DFT results

When tetragonal LiCuAl2Te4 (space group I-4, No. 82) is calculated with strained cells' levels (r2SCAN, without spin-orbit coupling), the deformation potential E_def of the valence band is 0.8 eV.
We ran Meep, on r2SCAN+rVV10 on Zr10In3Bi3 (space group P-62m) (gap: HSE06) and found that its mask-induced best-focus difference between two pitches is 6.5 nm and its contrast of the reticle's dense line/space pattern is 94.8 %.
We ran r2SCAN+rVV10 on rutile TiO2 (space group P42/mnm, No. 136) and found that its mass density is 4.28 g cm⁻³, its E_hull (compound itself excluded from the hull) is 9 meV per atom and its cohesive energy Ec is 6.91 eV/atom. Measurements on it find a density of 4.2 g/cm³ (rutile) and a cohesive energy of 6.62 eV per atom (rutile).
We ran AMSET without the carriers' screening of phonons (r2SCAN's bands fitted to HSE06's, with spin-orbit coupling) on WTe2 (space group R3m) and found that its μh (AMSET, 900 K) is 61 cm2/V·s, its peak thermoelectric power factor (PF) for holes calculated with AMSET at 900 K is 53.8 μW/(cm K²), its AMSET-predicted Seebeck coefficient α at nh = 10¹⁹ cm⁻³ and T = 900 K is 476 μV K⁻¹, its peak p-type ZT at 900 K with an assumed lattice thermal conductivity is 2.36, its second-best-axis μp at 900 K computed with AMSET is 87 cm2/V·s and its intrinsic hole–polar-phonon scattering rate at 900 K is 19.6 per ps.
When beta-CdC2O4 is calculated with r2SCAN, the net magnetization is 0.00 Bohr magnetons per atom.
We ran anisotropic Eliashberg theory in PBEsol on HfZrCu2Ga2 (space group P-6m2) and found that its Tc obtained by solving the anisotropic Eliashberg equations is 0.0 K.
When hexagonal YHS (space group P-6m2, No. 187) (temperature: 300, mass of: S, mass: 88.9) is calculated with Boltzmann equation in r2SCAN, with S's mass set to 88.9, the wave-like tunneling fraction of the lattice thermal conductivity at 300 K from the Boltzmann transport equation in r2SCAN with the mass of one element altered is 0.00 %, the 4-phonon to total scattering rate ratio τ_4ph⁻¹/τ_tot⁻¹ for heat-carrying modes with one element's mass rescaled (phonon BTE, r2SCAN, 300 K) is 15.0 %, the phonon MFP at 50% κL accumulation at 300 K from the r2SCAN BTE with the atomic mass of one element modified is 56.2 nm, the κL along a at 300 K (BTE, r2SCAN, one element's mass modified) is 27.96 W/m-K, the r2SCAN lattice thermal conductivity κ_lat in the b direction at 300 K from the Boltzmann transport equation with one element's mass altered is 27.96 W/m-K and the c-axis lattice thermal conductivity at 300 K from the Boltzmann transport equation in r2SCAN with the atomic mass of one element altered is 28.81 W/m-K.
When monoclinic Sc5SbSe5 (space group Cm, No. 8) is calculated with r2SCAN, the bulk modulus B is 67 GPa.
We ran Boltzmann equation in r2SCAN+rVV10 on trigonal Cd3Te2S (space group P3m1, No. 156) and found that its ratio of coherence conductivity κc to total lattice thermal conductivity κL at 300 K (BTE with the r2SCAN functional) is 3.00 %, its lattice thermal conductivity anisotropy ratio κ_max/κ_min at 300 K (BTE, r2SCAN) is 1.14, its minimum principal component of κph(300 K) from the BTE at the r²SCAN level is 2.85 W/m-K, its mean phonon Γ/ω at 300 K (r2SCAN BTE) is 2.90 % and its mean κ_lat at T = 300 K obtained by solving the phonon Boltzmann equation with r2SCAN force constants is 3.11 W/m-K.
When γ-Fe2WO6 is calculated with r2SCAN+U, the mean atomic volume is 10.6 A^3/atom. As measured, it has a volume of 10.59 Å³/atom (diffraction).
When tetragonal Hf2PdH2 (space group I4/mmm, No. 139) is calculated with r2SCAN, the mass density is 12.40 g cm⁻³, the E_hull (compound itself excluded from the hull) is 51 meV per atom, the cohesive energy Ec is 4.85 eV/atom and the total DOS at the Fermi energy is 0.71 per eV per atom.
We ran r2SCAN+rVV10 on orthorhombic CsSmCdSe3 (space group Cmcm, No. 63) and found that its bulk modulus B is 26 GPa.
We ran r2SCAN on hexagonal La2O2S (space group P-3m1, No. 164) and found that its modulus of rigidity (G) is 53 GPa and its Young's modulus of elasticity is 135 GPa.
When CdIn4P4Se (space group I-4) is calculated with r2SCAN+rVV10, the mass density is 4.92 g cm⁻³, the E_hull (compound itself excluded from the hull) is 45 meV per atom and the cohesive energy Ec is 3.26 eV/atom.
We ran derived from displacements and Berry phases for the dielectric response (r2SCAN+rVV10) on Mg4MnTe5 (space group I-4) and found that its mean polar phonon frequency is 229 cm-1.
We ran r2SCAN on monoclinic Ta2Se (space group C2/m, No. 12) and found that its modulus of rigidity (G) is 69 GPa and its Young's modulus of elasticity is 179 GPa.
We ran Boltzmann equation in the hybrid HSE06 on orthorhombic VO (space group Pmmn, No. 59) and found that its wave-like tunneling fraction of κL at 300 K from the Boltzmann transport equation with HSE06 is 0.19 % and its mean phonon Γ/ω (HSE06, 300 K) is 0.6 %.
When SrLaFeSnO6 (space group P21) is calculated with r2SCAN+U, the maximum local magnetic moment is 3.98 Bohr magnetons, the μ0M is 0.00 T and the energetic preference for ferromagnetism over the lowest-lying alternative ordering is -25 meV per magnetic atom.
When trigonal SrMg2As2 (space group P-3m1, No. 164) is calculated with r2SCAN, the calculated band gap is 1.74 eV.
We ran r2SCAN+rVV10 on monoclinic Ga2Se5 (space group C2/m, No. 12) and found that its mass density is 5.10 g cm⁻³, its E_hull (compound itself excluded from the hull) is 33 meV per atom and its cohesive energy Ec is 3.26 eV/atom.
We ran r2SCAN on the (111) facet of tetragonal Ni3RhGa4 (space group P4/mmm, No. 123) (non-spin-polarized) and found that its E_vac − EF is 4.77 eV.
When monoclinic PbS3 (space group P21/m, No. 11) is calculated with HSE06, the calculated band gap is 1.15 eV.
We ran r2SCAN on BaPdSb2 (space group Cmcm) and found that its modulus of rigidity (G) is 26 GPa and its Young's modulus of elasticity is 67 GPa.
We ran r2SCAN on rhombohedral KNi4P2 (space group R-3m, No. 166) and found that its bulk modulus B is 88 GPa.